DFT results

crystal & symmetry & system & functional & remark & volume [Å³/atom] & expt. \\
\hline
HfPtS2Se2 & P3m1 & -1% uniaxial strain along [1-100] & MACE-MPA-0+D3(BJ) (machine-learned potential) & - & 21.3 & - \\
GeSnO4 & I41md & - & GGA-PBE & - & 11.2 & - \\
PtPd3CuAl3 & P4mm, tetragonal & -2.4% (100) biaxial strain & r²SCAN & - & 13.9 & - \\
Co4GeSi3 & P21 & +0.5% uniaxial strain along [001] & GFN1-xTB (tight binding) & - & 11.6 & - \\
CdSnS2 & R3m, rhombohedral & +0.75% [1-100] uniaxial strain & r2SCAN+rVV10 & - & 27.1 & - \\
SiO2 & C2/c, monoclinic & +1.6% [001] uniaxial strain & PET-MAD-S 1.6 (machine-learned potential) & - & 14.7 & unstrained SiO2 (C2/c): volume 17.22 Å³/atom (diffraction) \\
CuI2 & P4/mmm, tetragonal & - & PBE+D3(BJ) & - & 37.3 & - \\
Ta5TiC3Si3 & Cm, monoclinic & - & SevenNet-0 (machine-learned potential) & - & 13.9 & - \\
WZ AlAs & - & - & GFN1-xTB (tight binding) & - & 21.7 & AlAs (F-43m): volume 22.67 Å³/atom (diffraction) \\
HfTi3AlN3 & P-6m2, hexagonal & - & GGA-PBEsol & - & 11.7 & - \\
ordered Ge0.125Si0.875 & R3m, rhombohedral & +2% (0001) biaxial strain & Tersoff (force field) & - & 20.9 & - \\
luzonite AlGa3As4 & P-43m & - & PET-OMAD-S (machine-learned potential) & - & 22.8 & - \\
anatase TiO2 & I41/amd, tetragonal & -1.5% [001] uniaxial strain & GGA-PBE & - & 11.6 & unstrained TiO2 (I41/amd): volume 11.17 Å³/atom (diffraction) \\
ScInAlN3 & P3m1, trigonal & -1.5% (10-10) biaxial strain & MACE-MPA-0 (machine-learned potential) & - & 10.8 & - \\
AgInAu2Sn & P3m1, trigonal & at a pressure of 2 GPa & revPBE & - & 22.8 & - \\
Sn2SiC & P-6m2, hexagonal & - & rev-vdW-DF2 & - & 24.3 & - \\
Ga3AlP2As2 & Cm, monoclinic & -1.5% [001] uniaxial strain & PET-OMat-S+D3(BJ) (machine-learned potential) & - & 21.3 & - \\
Pt10Zn3Sn3 & Amm2, orthorhombic & -1.2% (100) biaxial strain & SevenNet-0 (machine-learned potential) & - & 16.5 & - \\
Ti3MoSe8 & P-6m2, hexagonal & - & GFN1-xTB (tight binding) & doubtful: it relaxed to a cell whose proportions differ from the given one's by over 8% & 19.6 & - \\
GaP & - & - & PBE+rVV10L & - & 20.6 & volume 20.24 Å³/atom (diffraction) \\
PVSe4 & P-6m2, hexagonal & - & PBE+D3(BJ) & - & 19.9 & - \\
Ge & - & - & MS2 & - & 22.8 & volume 22.64 Å³/atom (298 K, diffraction) \\
Ag3Cu3Sn2 & Pm, monoclinic & - & GGA-PBE & - & 17.3 & - \\
MgSn3Zn2O6 & Pm & -1.5% biaxial strain in the (001) plane & MACE-MPA-0+D3(BJ) (machine-learned potential) & - & 14.9 & - \\